Simulation summary

NbZr2SiO8 in P-4m2 by MACE-MPA-0 (machine-learned potential) → V/N 11 Å³/atom
monoclinic Pb$_3$PSb in P2, Pmm2 ordering by PBEsol → lattice parameter a 4.417 Å, cell length b 6.805 Å, lattice parameter c 5.599 Å, mass density 7.640 g/cm³, average nearest-neighbor distance 2.923 Å
Sn2HfTiO6 in Pmm2 by SevenNet-0 (machine-learned potential) → ΔH$_f$ -2.4 eV atom⁻¹
NiCo2Sn2 in P3m1 by PBE → V/N 16 Å³/atom
trigonal Cu$_2$Al$_3$ in P$\bar{3}$m1, -1.6% equibiaxial strain in (0001) by EAM (force field) → lowest optical phonon frequency at Γ (imaginary shown as negative) 113.2 1/cm
monoclinic HfO$_2$ in P2$_1$/c by PBE → ΔH$_f$ -3.5 eV atom⁻¹ [experiment: formation enthalpy = -1117 kJ/mol (298 K)]
cubic Hf$_3$NbC$_4$ in Pm$\bar{3}$m by PBEsol → ΔH$_f$ -0.9 eV atom⁻¹
rhombohedral ordered In$_{0.25}$Ga$_{0.75}$P in R3m, -1.5% equibiaxial strain in (0001) by PBEsol → calculated minimum direct band gap 1.085 eV
orthorhombic Cd$_4$HgSe$_2$Te$_3$ in Imm2, -0.5% equibiaxial strain in (100) by r2SCAN → V/N 33 Å³/atom
ferroelectric orthorhombic ZrO$_2$ by PBE0@PBE → calculated minimum direct band gap 6.750 eV [experiment: ZrO2 (monoclinic, P21/c): smallest direct gap = 5.3 eV (electron energy loss spectroscopy)]
half-Heusler ScPdSb by PET-OMat-S (machine-learned potential) → bulk modulus B 102 GPa
tetragonal TiTaNb$_2$N$_4$ in P4/mmm, P = 4.5 GPa by PBEsol → calculated bandgap energy 0.0 eV